Computed values

Calculations on pyrite-type palladium diselenide with DFT (PBEsol) yield a lattice constant a of 6.155 Å, a density of 7.530 g/cm³, a mean distance to the nearest neighbour of 2.487 Å and a shortest distance between two atoms of 2.444 Å. In the lab, PdSe2 (distorted pyrite-type orthorhombic, Pbca) shows a density of 6.77 g/cm³.

Calculations on Na2PdC2 [P-3m1] with DFT (r2SCAN) yield a lattice constant a of 4.432 Å and a lattice constant c of 5.251 Å. Experimentally, it has a = 4.464 Å (powder diffraction).